Q: What does DFT-PBE give for CoAu2AgSn4 (space group P2/m)?
A: The density of states within about 0.2 eV of the Fermi energy is 0.526 states/eV per atom, the near-EF spin polarization is -13.41 % and the largest local magnetic moment (spin contribution) is 0.580 μ_B.

Task: estimate the DFT-r2SCAN result for trigonal TaNb4CrN6 (space group #156) (-0.8% uniaxial strain along [11-20]).
Answer: volume per atom 10.4 Å³/atom

Task: estimate the DFT-PBE result for tetragonal MoCu (space group #123).
Answer: elastic constant C13 152.1 GPa, elastic constant C33 246.4 GPa, elastic constant C44 115.9 GPa, Poisson's ratio (Voigt–Reuss–Hill average) 0.376, aggregate compressional wave velocity VP 5.304 km/s and vt (polycrystal) 2.368 km/s

Q: What does rev-vdW-DF2 give for BN (space group P-6m2) (+4.5% biaxial strain in the (0001) plane, other dimensions held)?
A: The minimum optical phonon frequency ω_min at the Γ point (imaginary modes negative) is 57.15 cm-1.

Task: estimate the vdW-DF result for trigonal Ag3In (space group #164).
Answer: volume per atom 21.1 Å³/atom
Experiment gives Ag3In (Pm-3m) a volume of 17.79 Å³/atom (diffraction).

Q: What does DFT (LDA) give for rhombohedral Au4C3 (space group #166)?
A: The density of states within about 0.2 eV of the Fermi energy is 0.420 states/eV per atom.

Q: What does SevenNet-0 (machine-learned potential) give for tetragonal Zr2GeSiO8 (space group #82)?
A: The volume per atom is 10.5 Å³/atom.

Q: What does HSE06@PBE give for a sheet of Sn2SSe3 (remark: doubtful)?
A: The electron affinity χ is 5.12 eV.

Q: What does DFT (LDA) give for tetragonal In5PAs4 (space group #119)?
A: The formation energy from the elements is -0.21 eV per atom.

Q: What does MS2 give for Janus SnSSe (space group #156) (-1.5% biaxial strain in the (0001) plane)?
A: The calculated energy gap is 1.03 eV.
As measured, SnSSe (alloy, P-3m1) has a band gap of 1.59 eV (nanostructure, diffuse reflectance).

Q: What does DFT-PBEsol give for BaMn2As2 (space group I4/mmm) (spins ferromagnetic)?
A: The volume per atom is 19.6 Å³/atom.

Q: What does PBE+D3(BJ) give for CuAlCl2Br2 (space group Cm)?
A: The formation energy from the elements is -1.04 eV per atom.

Q: What does DFT (LDA) give for orthorhombic AlB3N2P2 (space group #25)?
A: The effective mass of electrons is 0.49 m₀.

Q: What does LDA (VWN) give for orthorhombic PtPd2 (space group #63) (remark: doubtful)?
A: The density of states within about 0.4 eV of the Fermi energy is 1.603 states/eV per atom.

Task: estimate the DFT-PBEsol result for MnPtAgAl (space group F-43m).
Answer: calculated energy gap 0.00 eV

Task: estimate the vdW-DF result for Li2TaNbO6 (space group R3) (remark: doubtful: it includes the strain energy of another functional's geometry).
Answer: formation energy from the elements -2.86 eV per atom

Task: estimate the DFT-PBE result for cubic SiO2 (space group #198).
Answer: minimum optical phonon frequency ω_min at the Γ point (imaginary modes negative) -28.72 cm-1 and ε∞ (isotropic average) 2.185
Experimentally, SiO2 (amorphous) has an electronic permittivity of 2.13.

Task: estimate the PBE+D3(BJ) result for rhombohedral AlB5N6 (space group #155) (+1% biaxial strain in the (0001) plane).
Answer: effective mass of electrons 1.02 m₀

Q: What does GFN1-xTB (tight binding) give for trigonal Ga2AlAs3 (space group #156) (-1.2% biaxial strain in the (0001) plane)?
A: The strain energy Es is 2.833 meV/atom and the mean biaxial stress (tension positive) is -1.672 GPa.

Q: What does DFT-r2SCAN give for rhombohedral InBN2 (space group #166)?
A: The reciprocal of the direction-averaged inverse hole effective mass is 0.470 m₀.

Task: estimate the PET-OMAD-S (machine-learned potential) result for rhombohedral BiInS3 (space group #161).
Answer: G_Hill 16.88 GPa, Hill-averaged Young's modulus 46.27 GPa, elastic constant C11 88.99 GPa, elastic constant C12 59.90 GPa, elastic constant C13 43.37 GPa and elastic constant C33 74.32 GPa

Q: What does rSCAN give for rutile SnO2 (space group #136) (started as Pnnm)?
A: The total energy with respect to the rutile-type structure is 0.000 meV/atom.

Task: estimate the BLYP result for hexagonal SrHfSi3O9 (space group #188).
Answer: volume per atom 14.3 Å³/atom

Q: What does PBE+U give for VRhO3 (space group R3c)?
A: The largest local magnetic moment (spin contribution) is 1.880 μ_B.